First-principles data

When Zn5CdSTe3Se2 (space group Pm) is calculated with r2SCAN, the volume is 25.9 Å³ per atom. We ran PBEsol on CdMg2S2Te (space group P3m1) and found that its volume is 20.7 Å³ per atom. We ran r2SCAN on Ga3NiPdPtZr3 (space group P-62m) and found that its volume is 16.9 Å³ per atom. We ran SevenNet-0 (machine-learned potential) on Pb6S2SeTe3 (space group C2/m) (+0.75% biaxial strain in the (001) plane) and found that its volume is 31.9 Å³ per atom. When alpha-gallia (space group R-3c) is calculated with MACE-MPA-0 (machine-learned potential), the volume is 10.0 Å³ per atom. In the lab, Ga2O3 (C2/m) shows a volume of 10.44 Å³/atom (273 K, diffraction). We ran r2SCAN on SnAl2Cu3 (space group Amm2) and found that its volume is 14.8 Å³ per atom. We ran PBEsol on Ca2MnO3 (space group Immm) and found that its volume is 12.5 Å³ per atom. When Rb2Sn2PBi (space group P3m1) is calculated with HSE06, the volume is 36.2 Å³ per atom.